Simulation summary

rubidium silver cobalt fluoride (RbAgCoF$_6$) in P4/nmm, no. 129 was studied in r2SCAN+U, where its cell volume per atom equals 16.2 Å³/atom.

Within r2SCAN, C40 VSi$_2$ in P6$_2$22, no. 180 is found to have a cell volume per atom of 12.5 Å³/atom. In the lab, it shows a volume of 12.82 Å³/atom (diffraction).

Within PBE, chromium vanadium tungsten oxide (CrVWO$_6$) in P$\bar{3}$1c, no. 163 is found to have a cell volume per atom of 10.5 Å³/atom.

Within r2SCAN, the Li-Sn compound LiSn in R$\bar{3}$m, no. 166 is found to have a cell volume per atom of 20.3 Å³/atom. Experiment gives LiSn (P2/m) a volume of 20.53 Å³/atom (diffraction).

magnesium iron gallium telluride (MgFeGaTe$_4$) in Pm, no. 6 was studied in r2SCAN, where its cell volume per atom equals 32.7 Å³/atom.

Sc$_2$O$_2$S in P6$_3$/mmc, no. 194 was studied in PBE, where its cell volume per atom equals 13.7 Å³/atom. In experiments on it, the volume is 13.43 Å³/atom (diffraction).

Within r2SCAN+U, lithium manganese chloride (Li$_3$MnCl$_6$) in C2/m, no. 12 is found to have a cell volume per atom of 20.3 Å³/atom.

Within r2SCAN+rVV10, KLa3P2S2 in R-3m is found to have a cell volume per atom of 28.2 Å³/atom.

protactinium osmium phosphide (PaOsP) in P$\bar{3}$m1, no. 164 was studied in r2SCAN, where its cell volume per atom equals 18.4 Å³/atom.

Within r2SCAN, ErNd2Li3Se2S4 in P-3m1 is found to have a cell volume per atom of 22.4 Å³/atom.

Within r2SCAN, rubidium manganese chromium oxide (RbMn$_2$CrO$_6$) in C2/m, no. 12 is found to have a cell volume per atom of 12.0 Å³/atom.

Fe3Cr2O7F7 in P-1 was studied in PBE, where its cell volume per atom equals 14.9 Å³/atom.

Within r2SCAN, LaYNiMnO$_6$ in P$\bar{1}$, no. 2 is found to have a cell volume per atom of 11.2 Å³/atom.

AlCrO3 in P21/m was studied in r2SCAN+U, where its cell volume per atom equals 10.6 Å³/atom.

KOH·2H2O in Amm2 was studied in r2SCAN+rVV10, where its cell volume per atom equals 10.8 Å³/atom.

TiCl$_2$F in Immm, no. 71 was studied in r2SCAN, where its cell volume per atom equals 21.2 Å³/atom.